First-principles data

LaOI in P4/nmm; r2SCAN+rVV10; calculated band gap: 3.7 eV; vs experiment: optical gap 4.82 eV (powder, diffuse reflectance edge)
La3MnInS7 in P63; DFT (r2SCAN); calculated band gap: 2.1 eV
rutile CrO2 in P4_2/mnm; DFT (r2SCAN); calculated band gap: 0.0 eV
AlSr3HO4 in I4/mcm; DFT (r2SCAN); calculated band gap: 5.2 eV
PdCrSbO6 in P42nm; r2SCAN+U; calculated band gap: 0.8 eV
GeSiSe3 in C2/m; r2SCAN+rVV10; calculated band gap: 1.1 eV
Sm2Zr2O7 in Fd-3m; DFT (r2SCAN) (remark: 4f levels left out); calculated band gap: 3.8 eV
CuBr2 in C2/m; r2SCAN+rVV10; calculated band gap: 0.7 eV
Mn3Na2Cl8 in R-3m; r2SCAN+U; calculated band gap: 4.2 eV
AgTi2(PO4)3 in R-3c; DFT (r2SCAN); calculated band gap: 2.3 eV
Zn2Ge3O8 in C2/m; DFT (r2SCAN); calculated band gap: 2.9 eV
Al2HfO5 in Cmcm; DFT (r2SCAN); calculated band gap: 5.8 eV